Crystal  Space group  System  Method  Result  lab value
ordered CdS0.75Se0.25  Pm  neutral S vacancy defect (site 3 of 3), 32-atom simulation cell, with respect to the elemental phases  r²SCAN  formation energy 3.1 eV  -
ordered Mg0.25Zn0.75O  Cmcm  neutral O vacancy defect (site 1 of 2), supercell of 32 atoms  HSE06  calculated widest gap near the Fermi level 3.040 eV; calculated gap between filled and empty levels 3.040 eV  Mg0.25Zn0.75O (alloy, wurtzite, P63mc): band gap 3.8 eV (film, 300 K, optical absorption)